Simulation summary

[DFT-r2SCAN] Ag2GeTe2Se [Cmc21]: lowest optical phonon frequency at Γ (imaginary shown as negative) = 21.33 cm-1
[DFT-PBEsol] ZrTiPd2Si4 [P4mm]: ΔHf = -0.68 eV/atom
[DFT-PBEsol] TiNb2N3 [Cm]: longitudinal sound velocity vl (polycrystalline) = 8.883 km/s, speed of sound (shear waves, polycrystal) = 5.232 km/s, Debye temperature from elastic wave velocities = 794.1 K
[DSH] BaAlSnH [P3m1], on the lattice of SrAlSnH: theoretical band gap = 1.10 eV
[SevenNet-0 (machine-learned potential)] ScAl2N3 [I-4m2], under uniaxial strain of +2% in the [001] direction, other dimensions fixed: E(ε) − E(0) = 3.556 meV atom⁻¹, uniaxial stress σ (positive in tension) = 4.793 GPa
[DFT-PBEsol] BaMgPt2In [I-4m2] (remark: without LO-TO splitting): highest Γ-point phonon frequency = 240 cm-1
[GFN1-xTB (tight binding)] Zr2S [P63/mmc], +1.5% [0001] uniaxial strain: lowest optical phonon frequency at Γ (imaginary shown as negative) = 39.84 cm-1
[DFT-PBEsol] CdRuPdIn [F-43m], on the lattice of MgRuPdIn (remark: without LO-TO splitting): highest Γ-point phonon frequency = 204 cm-1
[r2SCAN+D3(BJ)] AsF4 [P1] (remark: without LO-TO splitting): highest Γ-point phonon frequency = 746 cm-1
[DFT-PBEsol] LaAuInGe2 [I-4m2]: K0 = 84 GPa
[DFT-HSE06] BaPdZn2 [R-3m] (remark: without LO-TO splitting): highest Γ-point phonon frequency = 164 cm-1
[DFT-PBEsol] NiPt5Fe2 [I4/mmm], (001) in-plane biaxial strain of -2.4%: magnetic moment = 1.08 μB/atom
[PET-MAD-S 1.6 (machine-learned potential)] In5AlSb6 [P3m1]: mean atomic volume = 34.0 Å^3/atom
[rev-vdW-DF2] Sr3AsSb [Pmmn]: mean atomic volume = 35.9 Å^3/atom
[DFT-r2SCAN] MgZnCd2Te4 [Cm]: mean atomic volume = 33.1 Å^3/atom
[DFT-HSE06] LaPd2Cd [R-3m]: Debye temperature from elastic wave velocities = 209.3 K
[DFT-r2SCAN] SrPb5Se6 [C2/m], at 1.5 gigapascals: lowest optical phonon frequency at Γ (imaginary shown as negative) = 48.11 cm-1
[DFT-PBEsol] Ca3Al2Te6 [R3] (remark: without LO-TO splitting): highest Γ-point phonon frequency = 325 cm-1
[DFT-r2SCAN] CaAg3Ga2 [Cmmm], (001) in-plane biaxial strain of +2%: distance from silver to the furthest atom in its first coordination sphere = 3.544 angstrom, relative change in the (001) interplanar spacing = -1.273 %
[DFT-PBEsol] GaAl3P3Sb [R3m]: stiffness matrix element C33 = 145.4 GPa, stiffness matrix element C44 = 36.78 GPa, ν (Hill average) = 0.269, calculated Vickers hardness (empirical relation) = 6.218 GPa, longitudinal sound velocity vl (polycrystalline) = 6.192 km/s, speed of sound (shear waves, polycrystal) = 3.481 km/s
[DFT-r2SCAN] Ti2O3 [Immm]: mean density of states in a window of roughly ±0.2 eV centred on EF = 0.496 states/eV per atom, Drude ħω_p (rms average over x, y and z) = 4.247 eV, ⟨ρλ⟩ (orientational average) = 11.01 10⁻¹⁶ Ω m²
[PET-OMat-S+D3(BJ) (machine-learned potential)] Hg2SbI2 [P-1]: lowest optical phonon frequency at Γ (imaginary shown as negative) = 23.55 cm-1
[DFT-PBEsol] ordered Lu2Te2.5S0.5 [Pm] (remark: doubtful): ε∞ (isotropic average) = 9.877, n∞ (orientational average) = 3.143
[DFT-PBEsol] SrO2 [Cmcm] (remark: without LO-TO splitting): highest Γ-point phonon frequency = 898 cm-1 [measured: SrO2 (I4/mmm): highest zone-centre phonon = 865 cm⁻¹ (powder, Raman)]
[WC] CsAg2Br3 [Immm]: theoretical band gap = 1.37 eV
[PET-OMAD-S (machine-learned potential)] InAlTe3 [R32]: G_VRH = 13.96 GPa, Young's modulus (Voigt–Reuss–Hill average) = 38.46 GPa, stiffness matrix element C11 = 78.23 GPa, stiffness matrix element C12 = 47.53 GPa, stiffness matrix element C13 = 35.85 GPa, stiffness matrix element C33 = 77.51 GPa
[DFT-r2SCAN] Ir2SbAsSe2 [P21]: mean atomic volume = 19.0 Å^3/atom
[r2SCAN+D4] Zn3Al [C2/m], ε_biax = +2% in the (010) plane, all other strains zero: mean density of states in a window of roughly ±0.2 eV centred on EF = 0.279 states/eV per atom, ⟨vF⟩ = 13.89 10⁵ m/s, average of the two in-plane principal stresses (tension taken as positive) = 3.997 GPa
[r2SCAN-L] LuSF [Cmcm]: mean atomic volume = 16.0 Å^3/atom [measured: LuSF (R-3m): volume = 18.72 Å³/atom (diffraction)]
[PET-MAD-S 1.6 (machine-learned potential)] Sc2ZrRu3Si3 [Amm2]: lowest optical phonon frequency at Γ (imaginary shown as negative) = 140.1 cm-1
[SCAN] L21 TiCu2Al: ΔHf = -0.42 eV/atom
[DFT-PBEsol] antifluorite Mg2C, (110) in-plane biaxial strain of +0.75%: static k value = 17.1